Task: estimate the DFT (LDA) result for rhombohedral Cs$_{2}$CdSe$_{2}$O$_{6}$ (R$\bar{3}$m).
Answer: lattice parameter a 5.752 Å, unit-cell edge length c 20.16 Å, volumetric mass density 5.450 g/cc, mean NN distance 2.013 Å, shortest Cd nearest-neighbour distance 2.305 Å and longest Cd–X distance (X = first-shell neighbor) 2.305 Å
When it is measured, a = 5.825, c = 20.801 Å (298 K, diffraction).

Task: estimate the DFT-PBE result for anti-Ruddlesden-Popper Sr$_{4}$P$_{2}$O.
Answer: lattice parameter a 4.834 Å, unit-cell edge length c 16.06 Å, volumetric mass density 3.792 g/cc and mean NN distance 2.709 Å
Experiment gives it a = 4.794 Å.

Q: What does DFT (LDA) give for Hf7ZrC8 (C2/m)?
A: The average volume per atom is 12.0 Å³ per atom.

Task: estimate the DFT (r2SCAN) result for rhombohedral Nb$_{3}$MoO$_{6}$ (R3) ((0001)-plane biaxial strain: +0.5%).
Answer: lattice parameter a 4.907 Å, unit-cell edge length c 16.36 Å, volumetric mass density 6.874 g/cc, mean NN distance 2.093 Å, shortest O nearest-neighbour distance 2.087 Å and longest O–X distance (X = first-shell neighbor) 2.167 Å

Task: estimate the DFT (r2SCAN) result for cubic AlGa$_{3}$P$_{4}$ (P$\bar{4}$3m) ((001)-plane biaxial strain: +1.2%).
Answer: average volume per atom 20.8 Å³ per atom

Task: estimate the DFT (LDA) result for trigonal MoRu$_{2}$Ir$_{2}$Al$_{4}$ (P3m1) (+1.5% uniaxial deformation along [0001]).
Answer: density of states N(E) averaged over approximately E$_{F}$ ± 0.2 eV 0.714 states/eV per atom, strain energy 1.060 meV/atom and uniaxial stress (tension positive) 1.526 GPa

Task: estimate the PBE+rVV10L result for Ag2CuSn (P3m1) (remark: doubtful).
Answer: average Fermi velocity 9.256 10⁵ m/s

Q: What does DFT-PBEsol give for monoclinic Cu$_{5}$CdO$_{6}$ (Cm)?
A: The density of states N(E) averaged over approximately E$_{F}$ ± 0.4 eV is 0.509 states/eV per atom.

Q: What does DFT-PBEsol give for tetragonal LaEuP$_{2}$O$_{8}$ (I$\bar{4}$m2) ((110)-plane biaxial strain: +2%)?
A: The strain perpendicular to the (110) plane is -3.123 %.

Task: estimate the HSE06@PBE result for a 2D sheet of SnS$_{2}$ (tin disulfide) (ε = +1.6% along the shortest lattice translation, zero transverse strain).
Answer: ionization energy 7.41 eV

Q: What does DFT-PBEsol give for orthorhombic SnSi$_{3}$ (Fmm2) ((010)-plane biaxial strain: +1.5%)?
A: The frequency of the lowest Γ-point optical mode (negative values denote imaginary frequencies) is 91.02 1/cm.

Task: estimate the MACE-MPA-0 (machine-learned potential) result for cubic TaPd$_{5}$ (F$\bar{4}$3m).
Answer: enthalpy of formation -0.07 eV per atom